Calculated properties

Q: What does GGA-PBEsol give for the cobalt chromium rhodium selenide CoCrRhSe₄ (Cm) (120° spiral spin structure)?
A: The net magnetic moment μ is 0.0 μ_B/atom.

Q: What does TASK give for ordered In₀.₅Ga₀.₅N (P3̄m1)?
A: The m_e* is 0.24 mₑ.

Q: What does optB88-vdW give for tin monocarbide (SnC) (P6₃mc) (-1.6% strain applied along the [112̄0] axis)?
A: The m_e* is 0.11 mₑ.

Task: estimate the PBEsol+DMFT result for the yttrium rhodium aluminum germanide YRh₂AlGe (P4/nmm).
Answer: calculated bandgap energy 0.0 eV

Q: What does DFT-LDA give for the titanium tantalum sulfide Ti₂TaS₆ (C2/m)?
A: The average DOS within approximately ±0.2 eV of the Fermi level is 0.403 states/eV per atom.

Q: What does PET-OMat-S (machine-learned potential) give for chromium diarsenide (CrAs₂) (Pa3̄) (remark: without LO-TO splitting)?
A: The highest phonon wavenumber at q = 0 (without LO–TO splitting) is 223 cm-1.

Q: What does r2SCAN meta-GGA give for the Nb-W-Ag-Cu compound Nb₄W₂AgCu (R3̄m)?
A: The ρ is 11.28 g/cm³, the mean nearest-neighbour (NN) spacing is 2.749 Å, the cell parameter a is 4.557 Å, the c is 22.37 Å and the average nearest-neighbor distance at the 8-coordinate Ag site is 2.822 Å.

Q: What does PET-OMAD-S (machine-learned potential) give for ordered CaAl₁.₅Ga₂.₅ (Pm)?
A: The cell volume per atom is 20 Å^3/atom.

Q: What does r2SCAN meta-GGA give for AuBr₄Cl₂Cs₂Cu (I4/mmm) (-1% strain applied along the [100] axis) (remark: doubtful)?
A: The hole conductivity effective mass (directional harmonic mean) is 0.298 mₑ.

Q: What does r2SCAN meta-GGA give for the cesium calcium bismuth bromide CsCaBiBr₆ (P3̄1c)?
A: The m_e* is 2.51 mₑ.

Task: estimate the r2SCAN+D3(BJ) result for BiBr₂I (C2/m).
Answer: cell volume per atom 39 Å^3/atom

Q: What does HSE06+D3 give for C22H24S2 (P-1)?
A: The cell volume per atom is 9 Å^3/atom.
In experiments on it, the volume is 9.79 Å³/atom (300 K, diffraction).

Task: estimate the GGA-PBEsol result for Pb2ZnF6 (I4/mmm) (on the lattice of Ba2ZnF6).
Answer: strong optical absorption onset E_onset at 10 μm⁻¹ 4.740 eV, reflectivity at 589 nm 10.45 %, refractive index n (λ = 589 nm) 1.955, extinction coefficient at 589 nm 0.000, refractive index n (λ = 193 nm) 2.076 and extinction coefficient at 193 nm 0.834

Q: What does r2SCAN meta-GGA give for Hg5ZnS4TeSe (Pm)?
A: The cell volume per atom is 27 Å^3/atom.

Q: What does r2SCAN+D3(BJ) give for C₇H₅Br₂NO₂ (P1̄) (-3% strain applied along the [001] axis)?
A: The hole conductivity effective mass (directional harmonic mean) is 2.909 mₑ.

Q: What does rev-vdW-DF2 give for PdS₄Si (P2/m)?
A: The cell volume per atom is 18 Å^3/atom.

Task: estimate the GGA-PBEsol result for MnPdPtO6 (P-31c) (spins alternating (0001) planes).
Answer: net magnetic moment μ 0.0 μ_B/atom

Q: What does optPBE-vdW give for the Fe-Ni-Ag compound FeNiAg₂ (P4mm) (lattice parameters set to FeNiCu₂ values)?
A: The μ_orb of the most magnetic element is 0.055 Bohr magnetons.

Task: estimate the GGA-PBEsol result for the calcium iridium arsenide Ca₂Ir₃As₄ (P4mm) (+0.75% strain applied along the [001] axis) (remark: doubtful).
Answer: average DOS within approximately ±0.2 eV of the Fermi level 0.410 states/eV per atom

Q: What does HSE06 hybrid DFT give for ordered Mg₀.₄Cd₀.₄Zn₀.₂S (P1) (P1 ordering, 50% unlike pairs)?
A: The calculated bandgap energy is 3.1 eV.

Q: What does SevenNet-l3i5 (machine-learned potential) give for HHoS (P6̄m2)?
A: The formation energy from the elements is -1.5 eV per atom.

Q: What does GGA-PBEsol give for the Pt-Fe-Co-Ni compound PtFe₂CoNi (P4mm)?
A: The ρ is 11.91 g/cm³, the mean nearest-neighbour (NN) spacing is 2.464 Å, the cell parameter a is 2.711 Å, the c is 16.10 Å and the average nearest-neighbor distance at the 12-coordinate Pt site is 2.718 Å.

Q: What does DFT-LDA give for the Fe-Ga-Al compound FeGa₂Al₆ (P6̄2m) (parallel magnetic moments)?
A: The cell volume per atom is 15 Å^3/atom.

Q: What does GGA-PBEsol give for Sc3FeO6 (Cmc21) (no spin)?
A: The relative energy vs. the run started from ferromagnetic order is 1472 meV per Fe atom.